Compound  Symmetry  Case  Functional  Remark  V/N [Å^3/atom]  expt.
ZrTiTa₂Si₂  I4mm  -  HSE  -  17.3  -
Cu₃Sn  P6₃/mmc  -  MACE-MPA-0 (machine-learned potential)  -  14.5  Cu3Sn (Cmcm): volume 14.29 Å³/atom (293 K, diffraction)
NbWRu₆Si₄  I4/mmm  at 4 GPa  rev-vdW-DF2  -  13.3  -
cubic TiAl₃  -  -0.5% uniaxial strain along [110]  PET-OMAD-S (machine-learned potential)  -  15.3  -
AuPd₂In  P4/mmm  -  PET-MAD-S 1.6 (machine-learned potential)  -  16.7  -
CaMgAg₂  C2/m  -  r²SCAN  -  22.9  -
rutile TiO2  P42/mnm  at 2.5 GPa  PET-OMat-S (machine-learned potential)  -  10.6  TiO2 (P42/mnm) at ambient pressure: volume 10.41 Å³/atom (diffraction)
Zr2V2SnGe  Imma  -  HSE  -  18.1  -
GeSi₃  Cc  -3% uniaxial strain along [100]  GGA-PBEsol  -  18.3  -
Ta₃W₆NbMo₂  Immm  -  PET-OMat-S (machine-learned potential)  -  16.7  -
Zn₂HfO₄  Cmmm  -  GGA-PBEsol  -  11.8  -
Sn₃Si₇  R3m  -  HSE  -  24.1  -
CrCu3  Pm-3m  -  OFR2  -  12.2  -
In3IrAu2  P4/mmm  -  MACE-MPA-0 (machine-learned potential)  doubtful: it relaxed to a cell whose proportions differ from the given one's by over 8%  19.5  -
YAlO₃  P2₁/m  -  r²SCAN  -  13.4  YAlO3 (P63/mmc): volume 12.34 Å³/atom (diffraction)
Zn₂SeTe  Pmc2₁  -  r²SCAN  -  25.6  -